Computed values

| compound | space group | case | theory | remark | result | measured |
|---|---|---|---|---|---|---|
| orthorhombic Cu<sub>2</sub>HgSnS<sub>2</sub>Se<sub>2</sub> | Fmm2 | - | PET-OMAD-S (machine-learned potential) | - | cell volume per atom 22.4 Å³ per atom | - |
| tetragonal Hg<sub>2</sub>SiTe<sub>4</sub> | I-42m | - | r²SCAN | - | formation energy per atom -0.16 eV atom⁻¹ | - |
| cubic LiHfPtIn | F-43m | - | PBEsol | - | lowest optical-branch frequency at the BZ center (negative for an imaginary mode) 138.8 cm-1; relative permittivity ε<sub>r</sub> (electronic contribution, averaged over directions) 16.95; directionally averaged lattice thermal conductivity κ<sub>L</sub> at room temperature 10.72 W/m·K; mean phonon thermal conductivity κ<sub>ph</sub> at room temperature, excluding phonon-isotope scattering 10.88 W/m·K; isotropically averaged refractive index n(λ → ∞) 4.117; Δn (n<sub>e</sub> − n<sub>o</sub>) 0.000 | - |
| tetragonal HfFeNiSi<sub>2</sub> | I-4m2 | - | LDA | - | electronic density of states near the Fermi level (within about 0.2 eV) 0.597 states/eV per atom | - |
| BiSbV2O8 | P2 | +1.5% biaxial strain in the (100) plane | PBEsol | without LO-TO splitting | highest-frequency Γ mode without LO–TO splitting 882 cm-1 | - |
| tetragonal BaAu<sub>2</sub>ZnGa | I-4m2 | - | PBEsol | - | basal-plane ρλ 12.31 10⁻¹⁶ Ω m²; ρλ figure of merit for c-axis transport 31.63 10⁻¹⁶ Ω m²; Poisson's ratio (Voigt–Reuss–Hill average) 0.413; longitudinal wave velocity of the polycrystalline aggregate 2.969 km/s; transverse sound velocity v<sub>t</sub> of the polycrystalline aggregate 1.141 km/s; elastic Debye temperature θ<sub>D</sub> 137.0 K | - |
| Ba2AlNbO6 | Fm-3m | +1.2% uniaxial strain along [111] | HSE06 | - | calculated lowest direct band-gap energy E<sub>dir</sub> 4.449 eV | - |
| monoclinic MgCdHgSe<sub>3</sub> | Cm | - | PET-MAD-S 1.6+D3(BJ) (machine-learned potential) | without LO-TO splitting | highest-frequency Γ mode without LO–TO splitting 289 cm-1 | - |
| rhombohedral Ga<sub>3</sub>AlO<sub>6</sub> | R-3 | - | HSE06 | - | calculated band gap 4.85 eV | Al0.5Ga1.5O3 (alloy, monoclinic beta, C2/m): band gap 5.15 eV (film, XPS energy loss onset) |
| rhombohedral Te<sub>2</sub>As<sub>2</sub>S | R-3m | - | r²SCAN+D4 | - | calculated lowest direct band-gap energy E<sub>dir</sub> 0.834 eV | - |
| orthorhombic La<sub>2</sub>ZnSi | Pmc2<sub>1</sub> | - | PBEsol | - | lowest optical-branch frequency at the BZ center (negative for an imaginary mode) 51.97 cm-1 | - |
| rhombohedral Zr<sub>3</sub>Si<sub>4</sub>C<sub>7</sub> | R3m | - | SevenNet-0 (machine-learned potential) | without LO-TO splitting | highest-frequency Γ mode without LO–TO splitting 841 cm-1 | - |
| monoclinic AgInSn | Cm | - | PBEsol | - | cell volume per atom 22.5 Å³ per atom | - |
| L12 PtNi<sub>3</sub> | - | +0.5% biaxial strain parallel to (001) | LDA | - | electronic density of states near the Fermi level (within about 0.2 eV) 1.700 states/eV per atom; ⟨v<sub>F</sub>⟩ 2.496 10⁵ m/s; spin polarization near E<sub>F</sub> -61.84 %; maximum local spin moment 0.695 μB | - |
| tetragonal CdHg<sub>2</sub>Zn<sub>2</sub>Se<sub>5</sub> | I-4m2 | -1% biaxial strain parallel to (001) | CAM-B3LYP | - | calculated band gap 3.22 eV | - |
| monoclinic Rb<sub>4</sub>SiCN<sub>4</sub> | C2/m | - | PBEsol | without LO-TO splitting | highest-frequency Γ mode without LO–TO splitting 1939 cm-1 | - |
| chalcopyrite CuBS<sub>2</sub> | - | - | HSE06 | - | calculated band gap 2.76 eV | optical gap 3.61 eV (at an unstated temperature, by diffuse reflectance, on a powder) |
| Hg3MgS2Se2 | Cmm2 | - | HSE06 | - | calculated band gap 0.99 eV | - |
| tetragonal CaZnSi | I4<sub>1</sub>md | - | r²SCAN | - | ρλ figure of merit for c-axis transport 77.76 10⁻¹⁶ Ω m² | - |
| rhombohedral Sc<sub>2</sub>In<sub>2</sub>AlN<sub>5</sub> | R3m | in the unit cell of Sc<sub>2</sub>Ga<sub>2</sub>AlN<sub>5</sub> | HISS | - | calculated band gap 3.70 eV | - |
| trigonal SnPbGe<sub>2</sub>Te<sub>6</sub> | P312 | +1% biaxial strain parallel to (0001) | r²SCAN+rVV10 | - | ε<sub>zz</sub> (z normal to the (0001) plane) -0.337 % | - |
| Mg2Cd3S2Te3 | Imm2 | - | PET-MAD-S 1.6+D3(BJ) (machine-learned potential) | - | formation energy per atom -0.89 eV atom⁻¹ | - |
| orthorhombic Mg<sub>3</sub>ZnO<sub>4</sub> | Pmmm | at p = 16 GPa | SCAN+rVV10 | - | cell volume per atom 8.6 Å³ per atom | - |
| trigonal K<sub>4</sub>Se<sub>3</sub>S | P3m1 | - | PBEsol | - | cell volume per atom 32.0 Å³ per atom | - |
| rhombohedral Nb<sub>2</sub>WAl<sub>3</sub> | R-3m | - | LDA | - | electronic density of states near the Fermi level (within about 0.2 eV) 0.642 states/eV per atom | - |
| monoclinic Cs<sub>2</sub>ScAlTe<sub>4</sub> | C2 | (001)-plane biaxial strain: +3%, cell clamped out of plane | LDA | - | calculated lowest direct band-gap energy E<sub>dir</sub> 1.878 eV | - |
| monoclinic SrRu<sub>2</sub>S<sub>4</sub>O<sub>2</sub> | C2 | -2% biaxial strain parallel to (001) | AM05 | - | calculated band gap 0.00 eV | - |
| BaSr3Pt4Ni4 | Pmm2 | - | MACE-MPA-0 (machine-learned potential) | - | K<sub>0</sub> 88 GPa | - |
| monoclinic Cu<sub>2</sub>HgGeSTe<sub>2</sub>Se | Cm | - | HSE06 | - | lowest optical-branch frequency at the BZ center (negative for an imaginary mode) 24.95 cm-1 | - |
| tetragonal AgNi<sub>2</sub>VS<sub>4</sub> | P-42m | +1.2% [110] uniaxial strain | r²SCAN+rVV10 | - | net spin moment 0.25 μ_B/atom | - |
| antiferroelectric KCN | - | under +4.5% shear between [001] and [100] | r²SCAN+D3(BJ) | without LO-TO splitting | highest-frequency Γ mode without LO–TO splitting 2145 cm-1 | - |
| tetragonal In<sub>6</sub>AlAs<sub>7</sub> | I-4m2 | - | PET-MAD-S 1.6 (machine-learned potential) | - | lowest optical-branch frequency at the BZ center (negative for an imaginary mode) 35.74 cm-1; directionally averaged lattice thermal conductivity κ<sub>L</sub> at room temperature 14.94 W/m·K; κ<sub>lat</sub> ⊥ c at room temperature 17.18 W/m·K; mean phonon thermal conductivity κ<sub>ph</sub> at room temperature, excluding phonon-isotope scattering 14.96 W/m·K | - |